Simulation summary

1. CaZrV2O8 (I-4m2), (100)-oriented surface, slab thickness = 7.0 Å: DFT-HSE06 ⟨d_NN⟩ 1.778 Å, height difference between the highest and lowest nuclei in the film 6.242 Å, separation of the closest pair of atoms 1.603 Å
2. PtZn (Pmmn): SG4 V/N 14.3 Å^3/atom; vs expt.: PtZn (P4/mmm): volume = 14.40 Å³/atom (diffraction)
3. Pd4Ni2Ge2Si (Amm2), Pd_Si⁰ center, 36-atom supercell, elemental reference states: optB86b-vdW (remark: doubtful: it includes the strain energy of another functional's geometry) ΔE_f 3.87 eV
4. Ti3TaC2N2 (R-3m), V_Ti⁰ center (next to 6 N), 32-atom supercell: mBEEF density of states within about 0.4 eV of the Fermi energy 0.277 states/eV per atom
5. Heusler HfNi2Sn, Nb_Hf center, 1-in-8 replacement: MS-B86bl (remark: doubtful: it includes the strain energy of another functional's geometry) substitution energy 1.06 eV
6. TlAsSe3 (P2_1), Se_As⁰ center, 40-atom supercell: DFT-r2SCAN mean radial displacement of the defect's first coordination shell (positive outward) 0.276 Å, maximum atomic displacement in the host lattice 1.058 Å
7. LaRuIn (P31m), neutral In-on-Ru antisite (next to 6 In and 3 La), 27-atom cell: DFT-HSE06 density of states within about 0.4 eV of the Fermi energy 0.552 states/eV per atom
8. diamond cubic Sn, Zn_Sn center, 1-in-32 replacement: DFT-HSE06 (remark: doubtful) density of states within about 0.4 eV of the Fermi energy 0.232 states/eV per atom
9. CoSn8 (P31m), neutral Sn vacancy (next to 1 Co and 8 Sn), 27-atom cell, Co-rich: DFT-HSE06 (remark: doubtful: it includes the strain energy of another functional's geometry) ΔE_f 0.25 eV
10. Föppl-structure LiO, Cr_Li center (site 1 of 2), 1-in-36 replacement: WC (remark: doubtful: it includes the strain energy of another functional's geometry) substitution energy 0.86 eV
11. V2Cu5Ni (P-4m2): SevenNet-l3i5 (machine-learned potential) V/N 12.3 Å^3/atom
12. CaPdNiP2, (100) film, about 8 Å thick: WC theoretical E_gap 0.00 eV